Calculated properties

When LaNi$_{12}$B$_6$ in Cmc2$_1$ is calculated with BEEF-vdW, the E$_{form}$ is -0.37 eV atom⁻¹. We ran r2SCAN+D3 on chalcopyrite copper gallium ditelluride and found that its E$_{form}$ is -0.31 eV atom⁻¹. Experiment gives it a formation enthalpy of -168.2 kJ/mol. When haydeeite (Cu$_3$Mg(OH)$_6$Cl$_2$) is calculated with r2SCAN+rVV10, the E$_{form}$ is -1.23 eV atom⁻¹. When EuSe$_2$ (europium diselenide) in I4/mcm is calculated with r2SCAN+rVV10, the E$_{form}$ is -1.59 eV atom⁻¹. We ran HSE06 on Pr$_3$Ga$_3$Ge$_2$O$_{10}$S$_3$ in P$\bar{6}$2c and found that its E$_{form}$ is -2.23 eV atom⁻¹. We ran PBE0 on Pd$_2$In$_3$ in P$\bar{3}$m1 and found that its E$_{form}$ is -0.67 eV atom⁻¹. Measurements on Pd2In3 (P-3m1) find a formation enthalpy of -276.1 kJ/mol, or -0.5724 eV/atom (powder, 320 K, tin solution calorimetry). We ran r2SCANh on AlB2-type zirconium boride and found that its E$_{form}$ is -1.09 eV atom⁻¹. Measurements on it find a formation enthalpy of -78 kcal/mol (C32, 298 K). When schafarzikite (FeSb$_2$O$_4$) is calculated with r2SCAN+rVV10, the E$_{form}$ is -1.42 eV atom⁻¹. We ran B3LYP on Cs2ZnGe3Te8 in P212121 (remark: it relaxed far from the starting structure) and found that its E$_{form}$ is -0.53 eV atom⁻¹. When Cr$_5$Ge$_3$ in I4/mcm is calculated with optB86b-vdW, the E$_{form}$ is 0.01 eV atom⁻¹. When MoPt2-type VPt$_2$ is calculated with BLYP, the E$_{form}$ is -0.54 eV atom⁻¹. As measured, it has a formation enthalpy of -111.6 kJ/mol (direct synthesis calorimetry at 1473 K). We ran RPBE on Zr$_2$Ga in I4/mcm and found that its E$_{form}$ is -0.45 eV atom⁻¹. Experiment gives it a formation enthalpy of -160 kJ/mol (give or take 0.022, by direct synthesis calorimetry).